DFT results

With PET-OMat-S (machine-learned potential), we obtain for trigonal PtReS6Sn [P3m1] (remark: doubtful: it includes the strain energy of another functional's geometry) a formation energy per atom of -0.25 eV per atom. With PBEsol, we obtain for KNaTaNbO6 [Pmmm] (-1.6% biaxial strain in the (100) plane) an electron effective mass of 0.38 m₀. Calculations on hexagonal N2WZr [P-6m2] (+1% [0001] uniaxial strain) with PBE yield a strain averaged over the two transverse directions of -0.225 %. In experiments on unstrained SiO2 (phase not stated), the band gap is 9.0 eV (300 K). With mBJ, we obtain for ideal beta-cristobalite silica (+1.2% [111] uniaxial strain) a calculated VBM–CBM gap of 8.74 eV. With PBE, we obtain for rhombohedral ordered Zn0.5Hg0.5Te [R3m] (biaxially strained by -2% in the (0001) plane) a lowest zone-center optical phonon frequency (negative if imaginary) of 27.29 cm-1. Calculations on cubic ordered SrHf0.5Ti0.5O3 [Fm-3m] (biaxially strained by -2% in the (001) plane) with PBEsol (remark: doubtful) yield a strain energy per atom of 13.94 meV per atom. With LDA (VWN), we obtain for hexagonal indium monosulfide (InS) [P-6m2] (remark: doubtful: it includes the strain energy of another functional's geometry) an energy relative to the P63/mmc phase of -0.75 meV per atom. Calculations on GaPO4 [I-4] with r2SCAN yield an electron effective mass of 0.54 m₀. Calculations on tetragonal GeSiTa [I4mm] (constrained to the WGeSi lattice) with PBEsol yield a density of states at the Fermi level of 0.267 states/eV per atom and an average electron speed at the Fermi level of 8.165 10⁵ m/s. Calculations on tetragonal InO8Si2Ta [I-4m2] with MACE-MPA-0 (machine-learned potential) yield a Voigt–Reuss–Hill shear modulus of 80.01 GPa, a VRH Young's modulus of 213.3 GPa, a C11 of 365.4 GPa, a C12 of 93.96 GPa, a C13 of 151.3 GPa and a C33 of 406.6 GPa. Experiment gives ZrO2 (Fm-3m) a volume of 11.34 Å³/atom (diffraction). Calculations on cubic zirconia with r2SCAN yield a volume per atom of 11.0 Å^3/atom. Calculations on orthorhombic AlBi2O6Sc [Imm2] with PBE yield a hole effective mass (harmonic mean over directions) of 1.287 m₀. Calculations on monoclinic Fe3Na2O8Ta [C2/m] with PBE+U yield a largest on-site spin moment of 4.290 Bohr magnetons. With RPBE, we obtain for trigonal Pb6SSe3Te2 [P3m1] a volume per atom of 32.8 Å^3/atom. With PBE, we obtain for orthorhombic Ge2NbSi2Ti3 [Pmm2] (biaxially strained by +1.6% in the (001) plane) a calculated VBM–CBM gap of 0.00 eV. With MACE-MPA-0 (machine-learned potential), we obtain for WAsBr [P-3m1] (remark: doubtful: it includes the strain energy of another functional's geometry) a total-energy difference E − E(ordered P63mc) of -6.901 meV per atom. Calculations on trigonal MgO3Zn2 [P3m1] (under 12 GPa) with PBEsol yield a static ε_r of 7.4. With PBEsol, we obtain for rhombohedral AlCo4Ni2Pt [R-3m] a lattice parameter a of 4.001 Å, a cell parameter along the c axis of 19.68 Å, a density ρ of 10.50 g/cc and a nearest-neighbor distance averaged over all atoms of 2.395 Å. With PBEsol, we obtain for hexagonal AlGeIn [P63/mmc] (remark: doubtful) an electronic density of states near the Fermi level (within about 0.2 eV) of 0.414 states/eV per atom. Calculations on rhombohedral CoO3Zn [R-3] with PW91 yield a largest on-site spin moment of 0.658 Bohr magnetons. Calculations on Cd3HgS3Se [Pm] (+3% uniaxial strain along [001]) with PBE+D3 yield a volume per atom of 26.4 Å^3/atom. Calculations on Mg2HfGeO6 [R3] (+2.25% biaxial strain in the (0001) plane, other dimensions held) with PBE yield an electron effective mass of 0.42 m₀. With HSE06, we obtain for monoclinic Al2InN4Y [P2/m] (constrained to the YSc2InN4 lattice) a calculated smallest direct gap of 1.615 eV. With PBE, we obtain for Na2FeO4 [Cmcm] (-2.4% biaxial strain in the (001) plane, other dimensions held) (remark: without LO-TO splitting) an ω_max(Γ) of 889 cm-1. Calculations on Bi2Sb2S3Se3 [R3m] (+0.5% uniaxial strain along [1-100]) with revPBE+D3 yield a volume per atom of 26.6 Å^3/atom. Calculations on hexagonal Co9Mg5P7 [P-6] (+2% [0001] uniaxial strain) with PBEsol yield a volume per atom of 12.3 Å^3/atom. Experiment gives GaTe0.5Se0.5 (alloy, monoclinic, C2/m) a band gap of 1.8 eV (nanostructure, photoluminescence). Calculations on Ga2TeSe [P3m1] with r2SCAN+D4 yield a calculated VBM–CBM gap of 0.77 eV. Calculations on orthorhombic NbO8V2W [Cmm2] with PBEsol yield an electronic density of states near the Fermi level (within about 0.4 eV) of 0.432 states/eV per atom, a spin polarization near E_F of 10.36 % and a largest on-site spin moment of 1.418 Bohr magnetons. With CHGNet 0.3.0 (machine-learned potential), we obtain for cubic ordered Ba0.5Sr0.5TiO3 [Fm-3m] (under uniaxial strain of +3% in the [111] direction, other dimensions fixed) (remark: without LO-TO splitting) an ω_max(Γ) of 749 cm-1. With LDA, we obtain for trigonal PtSn4Te10 [P-3m1] an electronic density of states near the Fermi level (within about 0.4 eV) of 0.564 states/eV per atom. With LDA, we obtain for trigonal ordered MgCl1.5Br0.5 [P3m1] (remark: without LO-TO splitting) an ω_max(Γ) of 397 cm-1. Calculations on rhombohedral AuGaIN [R3m] with r2SCAN+D3(BJ) yield an electronic density of states near the Fermi level (within about 0.2 eV) of 0.297 states/eV per atom and an average electron speed at the Fermi level of 6.796 10⁵ m/s.